{"formula": "Ti3Mo2", "case": "(0001) film, about 9 Å thick ({111} on the underlying cubic axes), with Mn for the outermost Ti", "xc": "DFT-PBEsol", "calculated band gap [eV]": 0.0}
{"formula": "Ca2Au3InAl2Ga2", "sg": "I212121", "xc": "vdW-DF2", "calculated band gap [eV]": 0.0}
{"formula": "stannite Cu2HgSe4Sn", "xc": "LAK", "calculated band gap [eV]": 0.0, "expt.": "band gap 0.17 eV (stannite, 300 K, direct)"}
{"formula": "copper gold indium antimonide (Cu3AuInSb)", "sg": "R3m, No. 160", "xc": "hybrid DFT (HSE06)", "calculated band gap [eV]": 0.0}
{"formula": "tin cobalt germanide (SnCoGe)", "sg": "F-43m, No. 216", "case": "(110) face, 14.5-Å-thick slab", "xc": "DFT-PBEsol", "calculated band gap [eV]": 0.0}
{"formula": "Y2NiZn", "sg": "Fm-3m", "case": "(110) surface, 7.3 Å film", "xc": "DFT (r2SCAN)", "calculated band gap [eV]": 0.0}
{"formula": "Ti-Mo compound TiMo4", "sg": "R-3m, No. 166", "case": "(0001) face, 18.1-Å-thick slab", "xc": "HLE17", "calculated band gap [eV]": 0.0}
{"formula": "BiBrMnSe2", "sg": "Pnma, No. 62", "xc": "HSEsol", "remark": "not the ground state", "calculated band gap [eV]": 1.8}
{"formula": "strontium lead tin oxide (Sr2PbSnO6)", "sg": "P21/c, No. 14", "case": "(010) face, 11.8-Å-thick slab", "xc": "hybrid DFT (HSE06)", "calculated band gap [eV]": 2.1}
{"formula": "O5Pb2Te", "sg": "C2/m, No. 12", "xc": "AM05", "calculated band gap [eV]": 1.6}
{"formula": "magnesium cadmium zinc selenide (MgCdZnSe3)", "sg": "Imm2, No. 44", "xc": "hybrid DFT (HSE06)", "calculated band gap [eV]": 2.4}
{"formula": "zirconium rhodium arsenide (ZrRhAs)", "sg": "F-43m, No. 216", "case": "(110) face, 8.5-Å-thick slab", "xc": "hybrid DFT (HSE06)", "calculated band gap [eV]": 0.6}
{"formula": "alpha-Br8Nb3", "xc": "r²SCAN+D3(BJ)-ATM", "calculated band gap [eV]": 0.0, "expt.": "Br8Nb3 (layer-dimerized low-temperature phase, R-3m): optical gap 0.37 eV (single crystal, FTIR transmission spectroscopy)"}
{"formula": "tin molybdenum selenide (SnMoSe4)", "sg": "Cm, No. 8", "case": "isolated sheet, 4-layer", "xc": "DFT (r2SCAN)", "calculated band gap [eV]": 0.0}
{"formula": "Pt4S3Se3Te2", "sg": "Cm", "case": "sheet, 1 layer", "xc": "rVV10", "calculated band gap [eV]": 0.2}
{"formula": "scandium ruthenium phosphide (ScRu2P2)", "sg": "I4/mmm, No. 139", "case": "(100) face, 7.9-Å-thick slab", "xc": "DFT (r2SCAN)", "calculated band gap [eV]": 0.0}
{"formula": "ordered HfS1.5Se0.5", "sg": "P21/m, No. 11", "case": "isolated sheet, 3-layer", "xc": "HISS", "calculated band gap [eV]": 2.0}
{"formula": "magnesium hafnium nitride (MgHfN2)", "sg": "R-3m, No. 166", "xc": "M06-2X", "calculated band gap [eV]": 5.0}
{"formula": "CdCu4S4Se4Si2Zn", "sg": "P1, No. 1", "xc": "mBJ", "calculated band gap [eV]": 1.5}
{"formula": "AgBRh4Sc2Zn", "sg": "I4mm, No. 107", "xc": "HISS", "calculated band gap [eV]": 0.0}
{"formula": "AsIrSb", "sg": "P21/c, No. 14", "case": "(001) face, 8.8-Å-thick slab", "xc": "HISS", "calculated band gap [eV]": 0.0, "expt.": "bulk AsIrSb (phase not stated): band gap 0.4 eV (ceramic, thermal gap, approximate, from data up to 800 K, resistivity vs temperature)"}
{"formula": "tantalum tin sulfide (TaSn3S8)", "sg": "C2/m, No. 12", "xc": "HSE06+D3(BJ)", "calculated band gap [eV]": 0.0}
{"formula": "monoclinic NaS2Sb", "sg": "C2/c, No. 15", "xc": "hybrid DFT (HSE06)", "calculated band gap [eV]": 1.6, "expt.": "optical gap 1.73 eV (at room temperature, by diffuse reflectance, on a powder)"}
{"formula": "Pd6CuAl2", "sg": "Fmmm", "case": "(001) surface, 6.1 Å film", "xc": "HSE03", "calculated band gap [eV]": 0.0}
{"formula": "Br2ClInSr", "sg": "P21/m, No. 11", "xc": "hybrid DFT (HSE06)", "calculated band gap [eV]": 3.8}
{"formula": "Ni3Ti-type Pt3Ti", "case": "(0001) face, 11.2-Å-thick slab", "xc": "hybrid DFT (HSE06)", "calculated band gap [eV]": 0.0}
{"formula": "AsIn5NP3", "sg": "Cm, No. 8", "case": "(010) face, 8.1-Å-thick slab", "xc": "MS1", "calculated band gap [eV]": 1.3}
{"formula": "Mg-La-Co compound MgLa2Co2", "sg": "P4/mbm, No. 127", "xc": "OFR2", "calculated band gap [eV]": 0.0}
{"formula": "V-Mo compound V7Mo2", "sg": "C2/m, No. 12", "case": "(001) face, 8.5-Å-thick slab", "xc": "hybrid DFT (HSE06)", "calculated band gap [eV]": 0.0}
{"formula": "TaNbMoP3", "sg": "Cm", "case": "(010) surface, 8.2 Å film", "xc": "HSE03+SOC", "calculated band gap [eV]": 0.0}
{"formula": "indium gallium aluminum nitride (InGa3Al2N6)", "sg": "C2, No. 5", "xc": "optPBE-vdW", "calculated band gap [eV]": 2.0}
{"formula": "TaNbInC", "sg": "P-6m2", "case": "(11-20) surface, 4.7 Å film", "xc": "hybrid DFT (HSE06)", "calculated band gap [eV]": 0.0}